DFT results

## cubic LaFeO3 in Pm-3m
DFT-PBE results
volume: 11.6 Å³ per atom
expt.: LaFeO3 (Pnma): volume 12.11 Å³/atom (diffraction)

## Ti2Pt2SiGe in P-4m2, +0.8% biaxial strain in the (001) plane
DFT-PBE results
volume: 17.6 Å³ per atom